DFT results

## MnFe (Pmma, #51)
GGA-PBEsol results
volume: 10 Å³/atom

## Ba2Sc2O5 (P4/mmm, #123)
HSE results
volume: 16 Å³/atom

## MgCdZn2O4 (Pm, #6)
GGA-PBEsol results
volume: 13 Å³/atom

## Cd7STe6 (R3m, #160), +0.5% biaxial strain parallel to (0001)
Stillinger-Weber (force field) results
volume: 33 Å³/atom

## AcLaTl2Te3Se (Cm, #8), ordered Cm structure with 50% unlike-atom pairs
HSE results
volume: 38 Å³/atom

## Ni5Cu3In4 (P3m1, #156)
r²SCAN-L results
volume: 14 Å³/atom

## Cs2NaTiCl6 (Fm-3m, #225), under 1.5 GPa pressure
GGA-PBEsol results
volume: 26 Å³/atom

## YO2 (I4_1/amd, #141)
MS-PBEl results
volume: 18 Å³/atom
lab value: YO2 (P21/c): volume = 17.16 Å³/atom (diffraction)

## YbSe (Pm-3m, #221)
HSE results
volume: 24 Å³/atom
lab value: YbSe (Fm-3m): volume = 22.67 Å³/atom (diffraction)

## half-Heusler TiNiGe (F-43m), +1.6% uniaxial strain along [111]
HSEsol results
volume: 14 Å³/atom

## Fe4Pd3 (I4/mmm)
GGA-PBEsol results
volume: 13 Å³/atom

## C10H8Br2Fe (P2_1, #4), under 4 GPa pressure
r²SCAN+D3(BJ) results
volume: 10 Å³/atom
lab value: C10H8Br2Fe (P21) at ambient pressure: volume = 11.53 Å³/atom (100 K, diffraction)

## TiNb11 (Cmmm, #65), under uniaxial strain of -1% in the [100] direction
PET-OMat-S (machine-learned potential) results
volume: 18 Å³/atom

## Ta3V3N10 (Amm2, #38), +1% biaxial strain parallel to (001)
r²SCAN results
volume: 12 Å³/atom

## Ti5Al3 (I4/mcm, #140)
GAM results
volume: 16 Å³/atom

## AgCd2GaO4 (C2, #5)
r²SCAN results
volume: 15 Å³/atom

## Cu2SrSnSe4 (I-42m, #121), under 6 GPa pressure
GGA-PBEsol results
volume: 21 Å³/atom

## CaMnTeSO8 (P3m1, #156)
r²SCAN results
volume: 14 Å³/atom

## CoPSe (P2_13, #198)
PET-OMAD-S (machine-learned potential) results
volume: 14 Å³/atom

## ScNbO4 (Cmmm, #65), under uniaxial strain of -1.6% in the [100] direction
SevenNet-l3i5 (machine-learned potential) results
volume: 12 Å³/atom

## Au3Cu2 (R-3m, #166)
PET-OMAD-S (machine-learned potential) results
volume: 15 Å³/atom

## ZrSn3Se8 (P-3m1, #164)
rev-vdW-DF2 results
volume: 26 Å³/atom

## ordered Ga0.5Al0.5Se (P-6m2, #187)
vdW-DF-C09 results
volume: 25 Å³/atom

## FeMg6Ge2 (P-62m, #189)
GGA-PBEsol results
volume: 18 Å³/atom